Computed values

ZrSHCl [R3m, No. 160] (uniaxial [1-100] strain of -2.4%) was studied in r2SCAN+D3(BJ), where its strain energy per atom equals 5.307 meV/atom and its uniaxial stress σ (positive in tension) equals -4.240 GPa.

Ag2PbSiTe4 [I-42m, No. 121] was studied in TM, where its harmonic average of the effective mass of holes over crystal directions equals 0.354 m_0.

Within GGA-PBEsol, FrAgF5 [C2/m, No. 12] is found to have a V/N of 18.6 Å3/atom.

Within HSE, Rh2PtCuAl4 [C222, No. 21] is found to have a calculated band gap of 0.00 eV.

When InP (F-43m) is measured, the band gap is 1.35 eV (sphalerite, at Γ). zinc-blende indium monophosphide [F-43m, No. 216] was studied in LDA (VWN), where its calculated band gap equals 0.35 eV.

Within r2SCANh, In4N3P [P-43m, No. 215] (remark: doubtful: the run may have ended in a false, metastable or unconverged electronic or spin state) is found to have a calculated Eg^dir of 0.209 eV.

Within AM05, half-Heusler LiAlSn [F-43m] is found to have a polycrystalline longitudinal elastic wave velocity vl of 4.903 km s⁻¹, an isotropic aggregate VS of 2.992 km s⁻¹ and an elastic Debye temperature θD of 351.2 K.

Mo3Ag [P2/m] was studied in r²SCAN, where its unit cell dimension a equals 2.657 angstrom, its unit-cell parameter b equals 4.487 angstrom, its unit-cell edge length c equals 5.486 angstrom, its ρ_calc equals 10.27 g/cm³, its average distance from each atom to its closest neighbor equals 2.657 angstrom and its cell angle beta (conventional cell) equals 102.1 °.

Within BEEF-vdW, BiIn2LaTe6 [Cm, No. 8] is found to have a ΔEf of -0.54 eV/atom.

In the lab, unstrained SrC2 (I4/mmm) shows a volume of 19.09 Å³/atom (diffraction). tetragonal strontium acetylide (under biaxial strain of -2.4% in the (110) plane) was studied in vdW-DF-cx, where its V/N equals 18.1 Å3/atom.

Within r²SCAN, Ba3SrCd2S6 [Cm, No. 8] (remark: doubtful) is found to have a harmonic average of the effective mass of holes over crystal directions of 0.719 m_0.

Pb4STe3 [C2/m, No. 12] (uniaxial [010] strain of -0.75%) was studied in GFN1-xTB (tight binding), where its strain energy per atom equals 0.266 meV/atom and its uniaxial stress σ (positive in tension) equals -0.412 GPa.